Calculated properties

| compound | space group | system | observed | functional | result |
|---|---|---|---|---|---|
| WC-type molybdenum mononitride | No. 187 | - | a = 2.87, c = 2.81 Å (Bh); MoN (hexagonal): density = 9.18 g/cm³ (theoretical density) | PBEsol | length of lattice vector a 2.842 Å; lattice constant c 2.823 Å; mass per unit volume 9.244 g/cc; nearest-neighbor distance averaged over all atoms 2.165 Å; minimum interatomic distance 2.165 Å |
| HfTa₂C₃ | No. 139 | P(C) defect (next to 4 Hf and 2 Ta), 1 of 15 replaced | - | PBEsol | length of lattice vector a 3.205 Å; lattice constant c 13.59 Å; average of the 6 shortest interatomic distances from the doping site 2.398 Å; per-atom volume change ΔV/V0 2.881 % |
| YNi2Si2 | I4/mmm | - | a = 3.955, c = 9.568 Å (powder, X-ray diffraction) | PBE | length of lattice vector a 3.970 Å; lattice constant c 9.549 Å |
| HfPtS₄ | No. 12 | - | - | r²SCAN+D3(BJ) | length of lattice vector a 12.84 Å; b-axis lattice constant 3.578 Å; lattice constant c 5.944 Å; mass per unit volume 6.696 g/cc; nearest-neighbor distance averaged over all atoms 2.436 Å; conventional unit cell angle β 114.2 degrees |
| MgInAlO₄ | No. 160 | Ge(Al) defect, 1 of 4 replaced | - | PBEsol | length of lattice vector a 3.318 Å; lattice constant c 25.26 Å; average of the 5 shortest interatomic distances from the doping site 1.914 Å; per-atom volume change ΔV/V0 2.440 % |
| ordered HfSn₀.₅Si₀.₅O₄ | No. 35 | - | - | r2SCAN | length of lattice vector a 6.546 Å; b-axis lattice constant 6.588 Å; lattice constant c 6.171 Å |
| trigonal GST-147 | - | Br(Te) defect (site 3 of 4), 1 of 21 replaced | - | rev-vdW-DF2 | length of lattice vector a 4.340 Å; lattice constant c 23.20 Å; average of the 6 shortest interatomic distances from the doping site 3.186 Å; per-atom volume change ΔV/V0 0.192 % |
| Ga₂AlNAs₂ | No. 6 | - | - | r2SCAN | length of lattice vector a 6.471 Å; b-axis lattice constant 3.712 Å; lattice constant c 9.086 Å |
| 24R-SiC | R3m | Al substituting for Si (site 3 of 8), 12.5% Al | - | PBEsol | length of lattice vector a 3.085 Å; lattice constant c 61.51 Å; average of the 4 shortest interatomic distances from the doping site 1.994 Å; per-atom volume change ΔV/V0 2.009 % |
| GaAl₅P₆ | No. 6 | As(P) defect (site 6 of 6), 1 of 12 replaced | - | PBEsol | length of lattice vector a 6.718 Å; b-axis lattice constant 3.879 Å; lattice constant c 9.490 Å; average of the 4 shortest interatomic distances from the doping site 2.427 Å; per-atom volume change ΔV/V0 0.939 % |
| WTi₄C₅ | No. 166 | - | - | PBE | length of lattice vector a 3.065 Å; lattice constant c 37.72 Å |
| BaMg₁₄Ga | No. 38 | Li(Mg) defect (site 1 of 7), 1 of 28 replaced | - | LDA | length of lattice vector a 10.15 Å; b-axis lattice constant 6.267 Å; lattice constant c 11.62 Å; average of the 12 shortest interatomic distances from the doping site 3.153 Å; per-atom volume change ΔV/V0 -0.518 % |
| MgLu2S4 | I41/amd | Ag substituting for Mg, 1 in 4 | - | PBEsol | length of lattice vector a 7.653 Å; lattice constant c 10.93 Å; average of the 4 shortest interatomic distances from the doping site 2.485 Å; per-atom volume change ΔV/V0 -0.095 % |
| Li₂LuIn | No. 225 | - | - | PBE | length of lattice vector a 6.771 Å; mass per unit volume 6.499 g/cc; nearest-neighbor distance averaged over all atoms 2.932 Å; minimum interatomic distance 2.932 Å |
| Fe4Co3Pt | P4/mmm | - | - | PBE | length of lattice vector a 5.827 Å; lattice constant c 2.881 Å; mass per unit volume 10.11 g/cc; nearest-neighbor distance averaged over all atoms 2.471 Å; mean Co–neighbor distance (8 nearest neighbors) 2.486 Å |
| ordered LaAl₁.₅In₀.₅ | No. 25 | Zn(Al) defect (next to 2 Al and 1 In), 16.7% Zn substitution | - | PBEsol | length of lattice vector a 3.852 Å; b-axis lattice constant 4.671 Å; lattice constant c 8.107 Å; average of the 3 shortest interatomic distances from the doping site 2.680 Å; per-atom volume change ΔV/V0 -0.148 % |
| CdB2ZrO6 | R-3 | Si substituting for B, 1 in 8 | - | PBE | length of lattice vector a 5.017 Å; lattice constant c 15.89 Å; average of the 3 shortest interatomic distances from the doping site 1.648 Å; per-atom volume change ΔV/V0 1.759 % |
| Cu2ZnSnS4 | I-42m | - | a = 5.427, c = 10.848 Å (kesterite, powder, X-ray diffraction) | PBEsol | length of lattice vector a 5.379 Å; lattice constant c 10.78 Å |
| ordered Ga₀.₆Al₀.₄As₀.₂Sb₀.₈ | No. 44 | - | - | r2SCAN | length of lattice vector a 4.287 Å; b-axis lattice constant 4.292 Å; lattice constant c 30.18 Å; mass per unit volume 4.934 g/cc; nearest-neighbor distance averaged over all atoms 2.609 Å; mean Ga–neighbor distance (4 nearest neighbors) 2.625 Å |
| La₄MgOS₆ | No. 186 | - | - | PBE | length of lattice vector a 9.552 Å; lattice constant c 6.841 Å |
| ordered Cd₀.₅Zn₀.₅Sn₀.₅Ge₀.₅O₃ | No. 146 | Al(Sn) defect, 1 of 4 replaced | - | PBE | length of lattice vector a 5.272 Å; lattice constant c 15.05 Å; average of the 6 shortest interatomic distances from the doping site 1.952 Å; per-atom volume change ΔV/V0 -4.822 % |
| Ge₆S₃Se₂Te | No. 156 | - | - | PBEsol | length of lattice vector a 3.885 Å; lattice constant c 19.41 Å |
| InAl₂P₂As | No. 44 | - | - | PBEsol | length of lattice vector a 3.998 Å; b-axis lattice constant 12.04 Å; lattice constant c 5.666 Å; mass per unit volume 3.721 g/cc; nearest-neighbor distance averaged over all atoms 2.412 Å; minimum interatomic distance 2.368 Å |
| ordered W₀.₅Mo₀.₅Te₂ | No. 164 | P(Te) defect (site 2 of 4), 12.5% P substitution | - | rVV10 | length of lattice vector a 3.575 Å; lattice constant c 27.85 Å; average of the 3 shortest interatomic distances from the doping site 2.445 Å; per-atom volume change ΔV/V0 -3.493 % |
| HfSiC₂ | No. 156 | - | - | r2SCAN | length of lattice vector a 3.320 Å; lattice constant c 10.96 Å |
| MoSe₂ (molybdenum diselenide) | No. 194 | at a (0001) biaxial strain of -3% | unstrained MoSe2 (2H, P63/mmc): a = 3.285, c = 12.921 Å (XRD) | PBE+D3(BJ) | length of lattice vector a 3.180 Å; lattice constant c 12.87 Å |
| ilmenite-type lithium metaarsenate | No. 148 | - | a = 4.808, c = 14.21 Å (trigonal); LiAsO3 (C2/c): density = 3.66 g/cm³ (single crystal, pycnometry) | PBE | length of lattice vector a 4.894 Å; lattice constant c 14.49 Å; mass per unit volume 4.305 g/cc; nearest-neighbor distance averaged over all atoms 1.887 Å; mean As–neighbor distance (6 nearest neighbors) 1.870 Å |
| La4Sb3 | I-43d | - | a = 9.649 Å (powder X-ray diffraction) | PBEsol | length of lattice vector a 9.570 Å |
| Rh | Fm-3m | Au substituting for Rh, 1 in 27 | - | PBEsol | length of lattice vector a 3.791 Å; average of the 12 shortest interatomic distances from the doping site 2.718 Å; per-atom volume change ΔV/V0 0.932 % |
| Pt₂CuAl | No. 123 | - | - | LDA | length of lattice vector a 3.925 Å; lattice constant c 3.474 Å |
| Si₂CGe | No. 156 | B(C) defect (site 3 of 4), 1 of 12 replaced | - | PBE | length of lattice vector a 3.470 Å; lattice constant c 23.84 Å; average of the 4 shortest interatomic distances from the doping site 2.077 Å; per-atom volume change ΔV/V0 0.997 % |
| CsKMnH₆ | No. 216 | - | - | PBEsol | length of lattice vector a 8.520 Å |